First-principles data

Y2PdAl in P4/mmm, (102) surface | r²SCAN | vacuum work function 3.4 eV
Cu4La3Sb4(001) slab in #71 | r²SCAN | O adsorption energy (r2SCAN) -1.664 eV
UGe3 in #221, without spin polarization | r²SCAN | crystallographic density Dx 10.35 g/cm³ | E_coh per atom 4.54 eV atom⁻¹ | density of states at the Fermi level 0.803 per eV per atom [measured: UGe3 (Cu3Au type, Pm-3m): density 10.245 g/cm³ (X-ray)]
In2Sc4O9 in #165 | DD-r²SCANH with spin-orbit coupling | theoretical band gap 6.4 eV
In2Ca3Cl8 in #166 | a hybrid's calculation of manganese's light (HSE06 ΔSCF on r²SCAN+U's structure, scaled to measurement) | luminescence energy of divalent manganese 1.987 eV
Ga3Ca7N2 in #65 | r²SCAN+rVV10 | net magnetization 0.0 μB/atom
gadolinium nickelate (GdNiO3) in #62 | r²SCAN | enthalpy of formation -2.5 eV atom⁻¹
Ga8Cu7LiO16 in #1 | r²SCAN | crystallographic density Dx 5.61 g/cm³ | decomposition energy (negative if stable) 157 meV/atom | E_coh per atom 4.48 eV atom⁻¹